Compound, Space group, lab value, Theory, Remark, Net magnetic moment [μB per atom]
Cs2HgInBr6, Fm-3m, -, r2SCAN+rVV10, -, 0.00
CuNiGeO4, Imma, -, r2SCAN+U, -, 0.00
Ag3Ga3SiS8, P-4, -, HSE, -, 0.00
HgAuSeF, P2_1/m, -, r²SCAN, -, 0.00
V4BC2, Cmcm, -, r²SCAN, -, 0.00
ordered AgGa0.5Al0.5O2, C2/m, -, r²SCAN, -, 0.00
BaSr3Sn4O12, Pm, -, r²SCAN, -, 0.00
Y3Ge3Si2, P-62m, -, r²SCAN, -, 0.00
TiNb3C4, Cmmm, -, GGA-PBEsol, -, 0.00
LiSrBi, Pnma, -, r²SCAN, -, 0.00
AgBi3, Imm2, -, r²SCAN, -, 0.00
pre-perovskite PbTiO3, I4/m, -, r2SCAN+rVV10, -, 0.00
Cu2MgIn2S5, Cm, -, HSE, -, 0.00
YThAs2, I4_1/amd, -, r2SCAN+rVV10, -, 0.00
Ba2TbWO6, Fm-3m, -, r²SCAN, 4f moments left out; the magnetic order is undecided, 0.00
Hf2ZrGe2, P4/mbm, -, r²SCAN, -, 0.00
Bi2GeS4, R-3m, -, rev-vdW-DF2, -, 0.00
NaLi2Ag2, P4/mmm, -, r²SCAN, -, 0.00
La9Co2Sn3, P-3m1, -, r²SCAN, -, 0.00
CaNb2O(P4O13)(P2O7), C2/m, -, r²SCAN, -, 0.00
CaNi4O6, Cmcm, -, r2SCAN+rVV10, -, 0.00
Sc3MgRu4, Im-3m, -, r²SCAN, -, 0.00
MnSb2O6, P-31m, "saturation moment per atom = 0.5444 μB (powder, in a saturating field, 2.4 K, pulsed-field magnetisation up to 25 T)", r2SCAN+U, -, 0.00
double perovskite La2MgMnO6, -, -, r2SCAN+U, -, 0.00